spinel copper(II) gallate in Fd3̄m | MACE-MPA-0 (machine-learned potential) | K_0 145 GPa
rhombohedral Cd₂SeTe₃Zn₂ in R3m | PBE | K_0 41 GPa
rhombohedral Al₄Te₃ in R3̄m | PET-OMat-S (machine-learned potential) | K_0 44 GPa
tetragonal Br₂CsI₂Rb₃ in I4/mmm | PBE | K_0 10 GPa
Cd4Zn2S3Se3 in P3m1 | Stillinger-Weber (force field) | K_0 64 GPa
cubic Fe (elemental iron) in Fm3̄m | PBEsol (remark: doubtful) | K_0 321 GPa [expt.: Fe (bcc, Im-3m): bulk modulus 168.3 GPa]
SnGe in P-3m1 | PET-MAD-S 1.6 (machine-learned potential) | K_0 47 GPa
orthorhombic HfTa in Cmmm | PBEsol | K_0 151 GPa
Sn4SSeTe2 in P2/m | PET-MAD-S 1.6 (machine-learned potential) | K_0 44 GPa
zinc blende cadmium(II) selenide in F4̄3m | SevenNet-l3i5 (machine-learned potential) | K_0 45 GPa [expt.: CdSe (wurtzite, P63mc): bulk modulus 53 GPa]
trigonal C₂SiTi in P3m1 | PET-OMat-S (machine-learned potential) | K_0 175 GPa
orthorhombic GeMgO₄Zn in I2₁2₁2₁ | rigid-ion Morse (force field) | K_0 115 GPa